DFT results

PBE predicts that ZrTiCrN₃ (Imm2, orthorhombic) (under biaxial strain of -1% in the (001) plane) has a net spin moment of 0.4 Bohr magnetons per atom. r2SCAN predicts that yttrium metaborate (Ibam, orthorhombic) (under biaxial strain of +1.2% in the (100) plane) has a mean atomic volume of 10 Å3/atom. PBEsol gives NbTaAl₂O₈ (Cm, monoclinic) (under biaxial strain of +2.4% in the (001) plane) a computed direct gap Eg,dir of 3.805 eV. MACE-MPA-0 (machine-learned potential) gives anatase-type zirconia (ε_[001] = -0.75%, uniaxial) an E_strained − E_unstrained of 0.319 meV/atom and a uniaxial stress (tension positive) of -0.910 GPa. LDA gives ordered Cd₀.₅Zn₀.₅Te (R3m, rhombohedral) (under biaxial strain of +2% in the (0001) plane) a min. optical phonon freq. at Γ (imag. as negative) of 35.56 cm⁻¹. PBEsol gives cassiterite (tin dioxide) a min. optical phonon freq. at Γ (imag. as negative) of 104.1 cm⁻¹. PBE predicts that PrNbNi11 (Imm2) has an enthalpy of formation of -0.2 eV atom⁻¹. r2SCAN predicts that ordered Ga₀.₅Al₀.₅N (Pmn2₁, orthorhombic) has a compression modulus of 204 GPa. PBEsol predicts that ordered Sn₀.₅Ge₀.₅Te (R3̄m, rhombohedral) has a mean atomic volume of 28 Å3/atom. PBE+D3(BJ) predicts that 1T-HfS2 (P-3m1) (+1% uniaxial strain along [11-20]) (remark: without LO-TO splitting) has a maximum zone-center phonon frequency (no LO-TO splitting) of 331 cm⁻¹. Measurements on unstrained HfS2 (P-3m1) find a highest zone-centre phonon of 336 cm⁻¹ (single crystal, Raman scattering). Stillinger-Weber (force field) gives Zn₄Hg₂Se₃Te₃ (P3m1, trigonal) (applied [112̄0]–[0001] shear of +4.5%) a min. optical phonon freq. at Γ (imag. as negative) of 25.17 cm⁻¹. PBE predicts that Ni₃PtSi₄ (Pm, monoclinic) has a unit cell dimension a of 5.285 angstrom, a b of 3.436 angstrom, a unit-cell parameter c of 5.761 angstrom, a D_calc of 7.676 g/cm³, an average nearest-neighbor distance of 2.324 angstrom and a conventional unit-cell parameter β of 90.22 °.